First-principles data

YCu2O4 (C2/c)
functional: DFT-HSE06
calculated E_g (direct): 2.16 eV
mass per unit volume: 6.13 g cm⁻³
decomposition energy ΔE_d (compound minus competing phases): 6 meV per atom

Y2MgBe2Si2O10 (P21/c)
functional: DFT-HSE06
calculated E_g (direct): 5.94 eV

Si2OSe3 (P-4n2)
functional: DFT-HSE06
calculated E_g (direct): 3.14 eV
bandgap calculated with spin–orbit coupling (SOC): 3.09 eV

CaAg3Nb11O30 (R3)
functional: DFT-HSE06
calculated E_g (direct): 3.12 eV
bandgap calculated with spin–orbit coupling (SOC): 2.71 eV

AlNbCl8 (Immm)
functional: DFT-HSE06
calculated E_g (direct): 3.55 eV
bandgap calculated with spin–orbit coupling (SOC): 3.48 eV

scheelite-type LuVO4 (I41/a)
functional: DFT-HSE06
calculated E_g (direct): 4.33 eV
mass per unit volume: 7.05 g cm⁻³
decomposition energy ΔE_d (compound minus competing phases): 44 meV per atom
observed: LuVO4 (I41/amd): band gap 3.79 eV (normal-incidence reflectance maximum); LuVO4 (zircon type, I41/amd): density 6.23 g/cm³

LaGaTe2 (R-3m)
functional: DFT-HSE06
calculated E_g (direct): 1.90 eV
bandgap calculated with spin–orbit coupling (SOC): 0.81 eV

Sb3TeBr7 (P3m1)
functional: DFT-HSE06
calculated E_g (direct): 2.53 eV
bandgap calculated with spin–orbit coupling (SOC): 2.07 eV